* TiRh3 in Pm-3m, +3% uniaxial strain along [001]: r²SCAN volume per atom 14.1 Å³/atom; vs measured: unstrained TiRh3 (Pm-3m): volume 13.96 Å³/atom (diffraction)
* Cu6AsN in Fm-3m: r²SCAN volume per atom 18.0 Å³/atom
* MgCd<sub>3</sub>Te<sub>4</sub> in No. 121: GGA-PBEsol volume per atom 34.0 Å³/atom
* Ta<sub>4</sub>Al in No. 87: r2SCAN-L volume per atom 17.9 Å³/atom
* VCrW in No. 42: GGA-PBEsol volume per atom 13.2 Å³/atom
* YGa<sub>3</sub>N<sub>4</sub> in No. 160: r2SCAN+D3(BJ)-ATM volume per atom 12.8 Å³/atom
* SnGeSSe in No. 59, pressure: 0.5 GPa: GGA-PBEsol volume per atom 22.4 Å³/atom
* B<sub>4</sub>As<sub>3</sub>P in No. 215: GGA-PBEsol volume per atom 13.1 Å³/atom